Calculated properties

1. Zn6MnO8 (space group Fm-3m): LDA maximum spin magnetic moment on a single atom 2.381 μ_B
2. Ge<sub>2</sub>MoCrTe<sub>6</sub>, 2D sheet, both in-plane lattice constants changed by +2%: r²SCAN maximum spin magnetic moment on a single atom 3.130 μ_B
3. NiPO3 (space group C2/m): GGA-PBE maximum spin magnetic moment on a single atom 1.668 μ_B
4. chromium bromide (CrBr<sub>2</sub>) (space group P-1, No. 2), +1% equibiaxial strain in (001), other strain components zero: LDA maximum spin magnetic moment on a single atom 4.022 μ_B
5. thiospinel Cr<sub>2</sub>CuS<sub>4</sub>, 1.5 GPa: HSEsol maximum spin magnetic moment on a single atom 3.065 μ_B
6. double perovskite GdBa<sub>2</sub>SbO<sub>6</sub>: PBE+U maximum spin magnetic moment on a single atom 6.830 μ_B
7. gadolinium gallium aluminum oxide (Gd<sub>2</sub>GaAlO<sub>6</sub>) (space group R-3, No. 148): GGA-PBE maximum spin magnetic moment on a single atom 6.798 μ_B
8. GdCuSn intermetallic (space group P6<sub>3</sub>mc, No. 186): GGA-PBE maximum spin magnetic moment on a single atom 6.805 μ_B; vs experiment: ordered moment 6 μB (polycrystal, for Gd, 4 K, neutron powder diffraction)
9. copper chromium sulfide (CuCrS<sub>2</sub>) (space group R3m, No. 160), biaxially strained by +3% in the (0001) plane: PBEsol+U maximum spin magnetic moment on a single atom 3.193 μ_B; vs experiment: unstrained CuCrS2 (R3m): ordered moment 2.37 μB (for Cr, by neutron diffraction)
10. lanthanum bismuth iron oxide (LaBi<sub>2</sub>FeO<sub>6</sub>) (space group R3, No. 146), 10 GPa: LAK maximum spin magnetic moment on a single atom 4.105 μ_B
11. barium zinc vanadium oxide (Ba<sub>6</sub>ZnV<sub>2</sub>O<sub>12</sub>) (space group C2/m, No. 12): PBE+U maximum spin magnetic moment on a single atom 0.000 μ_B
12. lithium chromium oxide (LiCrO<sub>2</sub>) (space group C2/m, No. 12): LDA+U maximum spin magnetic moment on a single atom 2.659 μ_B; vs experiment: LiCrO2 (R-3m): ordered moment 2.68 μB (for Cr, give or take 0.13)
13. lead manganese mercury oxide (Pb<sub>2</sub>MnHgO<sub>4</sub>) (space group P4/mmm, No. 123), 7.5 GPa: HSE maximum spin magnetic moment on a single atom 2.890 μ_B
14. sodium silver vanadium fluoride (Na<sub>3</sub>Ag<sub>2</sub>V<sub>2</sub>F<sub>13</sub>) (space group C2/m, No. 12): r²SCAN maximum spin magnetic moment on a single atom 1.020 μ_B
15. RuTaO4 (space group P21/c): GGA-PBE maximum spin magnetic moment on a single atom 0.450 μ_B
16. potassium manganese oxide (K<sub>2</sub>Mn<sub>2</sub>O<sub>3</sub>) (space group P2<sub>1</sub>/c, No. 14), biaxially strained by -0.75% in the (100) plane: LDA maximum spin magnetic moment on a single atom 4.705 μ_B
17. manganese chloride (MnCl<sub>2</sub>) (space group C2/m, No. 12), biaxially strained by +2.4% in the (001) plane: LDA maximum spin magnetic moment on a single atom 4.277 μ_B, total energy per atom referenced to zero strain 5.718 meV/atom, average in-plane normal stress (+ tensile, − compressive) 1.827 GPa
18. LiMnAs (space group P4/nmm): r²SCAN maximum spin magnetic moment on a single atom 3.584 μ_B; vs experiment: ordered moment 3.72 μB (for Mn, at 1.6 K, by neutron diffraction, on a powder)
19. Ba3V2O5F2 (space group I4/mmm): PBE+U maximum spin magnetic moment on a single atom 1.820 μ_B
20. CrGeTe3, sheet: HSE03 maximum spin magnetic moment on a single atom 3.374 μ_B
21. AgPdV2F11 (space group P-1): PBE+U maximum spin magnetic moment on a single atom 1.460 μ_B
22. SrMnV3O10 (space group P-1): r²SCAN maximum spin magnetic moment on a single atom 2.620 μ_B
23. CsFeTa2O7 (space group Pmc21): PBE+U maximum spin magnetic moment on a single atom 4.250 μ_B
24. strontium yttrium chromium oxide (Sr<sub>6</sub>Y<sub>2</sub>Cr<sub>4</sub>O<sub>15</sub>) (space group C2, No. 5): r²SCAN maximum spin magnetic moment on a single atom 2.780 μ_B
25. hafnium titanium tungsten oxide (Hf<sub>2</sub>TiWO<sub>8</sub>) (space group Pmmm, No. 47), uniaxially strained by +2.4% along [100]: HSE maximum spin magnetic moment on a single atom 1.703 μ_B
26. Mg<sub>16</sub>Eu<sub>2</sub>Pt<sub>7</sub> intermetallic (space group Cmmm, No. 65): PBE+U maximum spin magnetic moment on a single atom 6.740 μ_B
27. bismuth ruthenium aluminum oxide (Bi<sub>2</sub>RuAlO<sub>6</sub>) (space group Fm-3m, No. 225), 2 GPa: GGA-PBE (remark: doubtful) maximum spin magnetic moment on a single atom 0.396 μ_B
28. Cr<sub>3</sub>AgO<sub>2</sub>F<sub>6</sub> (space group P2<sub>1</sub>/c, No. 14): r²SCAN maximum spin magnetic moment on a single atom 2.880 μ_B
29. magnesium chromium oxide (MgCr<sub>2</sub>O<sub>4</sub>) (space group Cmc2<sub>1</sub>, No. 36), +1% uniaxial deformation along [001], cell otherwise fixed: GGA-PBE maximum spin magnetic moment on a single atom 2.306 μ_B, total energy per atom referenced to zero strain 0.912 meV/atom, longitudinal stress in uniaxial tension (+) or compression (−) 3.216 GPa; vs experiment: unstrained MgCr2O4 (phase not stated): ordered moment 2.63 μB (for Cr, 4.2 K)
30. AgTi2MnF10 (space group Fddd): PBE+U maximum spin magnetic moment on a single atom 4.680 μ_B
31. Gd4Co7Ge6 (space group Im-3m): PBE+U maximum spin magnetic moment on a single atom 6.900 μ_B
32. lanthanum manganese iron oxide (La<sub>4</sub>MnFeO<sub>8</sub>) (space group Cmmm, No. 65): PBE+U maximum spin magnetic moment on a single atom 4.470 μ_B